First-principles data

[DFT-r2SCAN] La2NiIn5Ga5 in I-4m2, no. 119, biaxially strained by +1.6% in the (001) plane, cell otherwise fixed: density of states within about 0.4 eV of the Fermi energy = 0.336 states/eV per atom
[PET-MAD-S 1.6 (machine-learned potential)] sodium fluoride (NaF) in P6_3/mmc, no. 194: volume = 14.8 Å³ per atom [lab value: NaF (Fm-3m): volume 12.44 Å³/atom (303 K, diffraction)]
[PET-OMAD-S (machine-learned potential)] C15 TaV2 in Fd-3m, +3.6% biaxial strain in the (001) plane: energy relative to the unstrained structure = 23.98 meV per atom, mean in-plane stress σ∥ (positive = tensile) = 7.110 GPa
[DFT-PBE] B2 ScRu, uniaxial [001] strain of -3.6%: density of states within about 0.2 eV of the Fermi energy = 0.928 states/eV per atom, average electron speed at the Fermi level = 5.057 10⁵ m/s, energy relative to the unstrained structure = 14.36 meV per atom, uniaxial tensile stress (negative in compression) = -7.873 GPa
[DFT-HSE06] β-germanium nitride: calculated Eg (direct) = 3.465 eV
[DFT-r2SCAN] anatase titanium dioxide, -1.6% (100) biaxial strain: volume = 11.2 Å³ per atom [lab value: unstrained TiO2 (I41/amd): volume 11.35 Å³/atom (298 K, diffraction)]
[DFT-r2SCAN] pyrochlore lanthanum dititanate in Fd-3m, no. 227, +3% (001) biaxial strain: hole effective mass (harmonic mean over directions) = 0.668 mₑ, energy relative to the unstrained structure = 21.48 meV per atom, mean in-plane stress σ∥ (positive = tensile) = 8.842 GPa
[DFT (LDA)] wurtzite beryllium oxide, -0.5% (0001) biaxial strain: energy relative to the unstrained structure = 0.592 meV per atom, mean in-plane stress σ∥ (positive = tensile) = -2.884 GPa
[DFT-PBEsol] GST124 (GeSb2Te4), 2D sheet: ionisation energy = 4.85 eV
[DFT-PBE] BaSnO2 in P4mm, no. 99, -0.75% (001) biaxial strain: density = 6.140 g/cc, ⟨dNN⟩ = 2.335 Å, minimum first-shell distance around Sn = 2.236 Å, largest Sn–ligand distance in the first coordination shell = 2.236 Å, strain perpendicular to the (001) plane = 1.947 %
[SevenNet-0 (machine-learned potential)] InGa5Sb6 in R3: stiffness matrix element C44 = 13.65 GPa, Voigt-Reuss-Hill Poisson ratio ν_VRH = 0.334, Vickers hardness (empirical model) = 2.204 GPa, longitudinal sound velocity vl (polycrystalline) = 3.317 km s⁻¹, transverse sound velocity vt of the polycrystalline aggregate = 1.657 km s⁻¹, ΘD (elastic) = 176.0 K
[CHGNet 0.3.0+D3(BJ) (machine-learned potential)] In2Ga2AlN5 in C222_1, no. 20, uniaxial [010] strain of +1%: volume = 12.8 Å³ per atom
[DFT-PBEsol] MnRu2CoGe2 in P3m1, on the lattice of MnFe2CoGe2: net magnetization = 0.67 μB/atom
[revTPSS] CrMoO6 in P21/m: effective mass of electrons = 1.56 mₑ
[DFT-r2SCAN] Ge3SiC2 in P3m1, no. 156, under 3 GPa pressure: density of states within about 0.2 eV of the Fermi energy = 0.261 states/eV per atom
[LDA (VWN)] TiSnTaS6 in P3m1, no. 156: density of states within about 0.2 eV of the Fermi energy = 0.288 states/eV per atom